DFT results

LaTaO$_4$ (space group P2/c) by PET-OMAD-S (machine-learned potential) -> average volume per atom 14.1 Å^3/atom [experiment: LaTaO4 (Cmc21): volume 13.72 Å³/atom (diffraction)]
ordered AlP$_{0.5}$As$_{0.5}$ (space group P3m1), -2.4% biaxial strain parallel to (0001) by r²SCANh -> average volume per atom 20.7 Å^3/atom
Cs$_2$SeF$_2$Br$_4$ (space group I4/mmm) by LDA -> average volume per atom 28.8 Å^3/atom
CuAu-I ordered In$_{0.5}$Ga$_{0.5}$As by PET-OMAD-S (machine-learned potential) -> average volume per atom 25.4 Å^3/atom